Computed values

PET-MAD-S 1.6 (machine-learned potential) run on BiSbO4 in P-4m2, at 5 GPa finished: volume per atom = 12.2 Å^3/atom; vs observed: BiSbO4 (C2/c) at ambient pressure: volume = 12.86 Å³/atom (293 K, diffraction)